{"formula": "AlCdPS", "sg": "Pmn21, no. 31", "xc": "r2SCANh", "mean atomic volume [Å³/atom]": 22.4}
{"formula": "iodic anhydride (I2O5)", "sg": "Cc, no. 9", "xc": "r2SCAN+D4", "magnetic moment [μ_B/atom]": 0.00}
{"formula": "MoZnN2", "sg": "P-6m2, no. 187", "xc": "DFT (r2SCAN)", "magnetic moment [μ_B/atom]": 0.00}
{"formula": "OsLiF6", "sg": "R-3, no. 148", "xc": "DFT (r2SCAN)", "maximum on-site magnetic moment [μB]": 1.41, "spontaneous magnetization [T]": 0.00, "energy of the lowest non-ferromagnetic order relative to the ferromagnetic state [meV per magnetic atom]": -2}
{"formula": "U2OsSi", "sg": "I4/mmm", "xc": "DFT (r2SCAN)", "enthalpy of formation [eV per atom]": -0.24}
{"formula": "PbAgI3", "sg": "C2/m, no. 12", "xc": "r2SCAN+rVV10", "G [GPa]": 5, "Young's modulus E [GPa]": 15}
{"formula": "PtRhCsAs2", "sg": "I-4m2, no. 119", "xc": "DFT (r2SCAN)", "enthalpy of formation [eV per atom]": -0.59}
{"formula": "SiBO3F", "sg": "R3, no. 146", "xc": "DFT (r2SCAN)", "magnetic moment [μ_B/atom]": 0.00}
{"formula": "Cu9O20P4H2", "sg": "P-1, no. 2", "xc": "a test of r2SCAN's magnetic order (no splitting calculated)", "average altermagnetic splitting ⟨ΔE⟩ from HSE06 [eV]": 0.000}
{"formula": "K2NiF4-type Rb2MgF4", "sg": "I4/mmm", "xc": "r2SCAN0", "enthalpy of formation [eV per atom]": -3.43}
{"formula": "LiAuC2", "sg": "P-6m2", "xc": "DFT (r2SCAN)", "incompressibility [GPa]": 56}
{"formula": "potassium hexafluorophosphate (KPF6)", "sg": "I4/m, no. 87", "xc": "r2SCAN0", "mean atomic volume [Å³/atom]": 17.5, "experiment": "KPF6 (Pa-3): volume 14.32 Å³/atom (diffraction)"}
{"formula": "MgBa4O5", "sg": "Cmc21, no. 36", "xc": "DFT (r2SCAN)", "magnetic moment [μ_B/atom]": 0.00}
{"formula": "LuSBr", "sg": "Pmmn, no. 59", "xc": "G0W0@r2SCAN", "lowest direct E_g^QP (G0W0 from r2SCAN) [eV]": 4.61, "energy of the minimum direct gap above E_g in r²SCAN-based G₀W₀ [eV]": 0.00}
{"formula": "ZnBe4Li", "sg": "F-43m, no. 216", "xc": "DFT (r2SCAN)", "enthalpy of formation [eV per atom]": -0.02}
{"formula": "indium telluride chloride (InTeCl)", "sg": "P21/c, no. 14", "xc": "r2SCAN+rVV10", "ρ [g/cc]": 4.96, "decomposition energy (negative if stable) [meV atom⁻¹]": -3, "atomization energy per atom [eV per atom]": 3.01}